Calculated properties

Within DFT (PBE), YSi2TaO8 [I-4m2] (+2% uniaxial strain along [100]) is found to have a volume of 11.4 Å3/atom. triclinic Cs2Cr2V2O9 [P1] was studied in PBE+U, where its volume equals 20.9 Å3/atom. orthorhombic PbSnTe2 [Pmma] was studied in r2SCAN meta-GGA, where its volume equals 34.2 Å3/atom. Within DFT (PBE), tetragonal CoNi2Ge6 [I4/mmm] ((001) plane strained biaxially by +0.5%) is found to have a volume of 15.7 Å3/atom. Within DFT (PBEsol), monoclinic TiSi3O8 [C2] is found to have a volume of 17.2 Å3/atom. Within SevenNet-0 (machine-learned potential), monoclinic SnCuSi2O6 [C2/c] is found to have a volume of 13.2 Å3/atom. tetragonal Hf2SnTiO8 [I-42m] was studied in WC, where its volume equals 10.9 Å3/atom. t-HfO2 (ε_[001] = -0.5%, uniaxial) was studied in DFT (PBE), where its volume equals 11.2 Å3/atom. Experimentally, unstrained HfO2 (P21/c) has a volume of 11.53 Å³/atom (diffraction).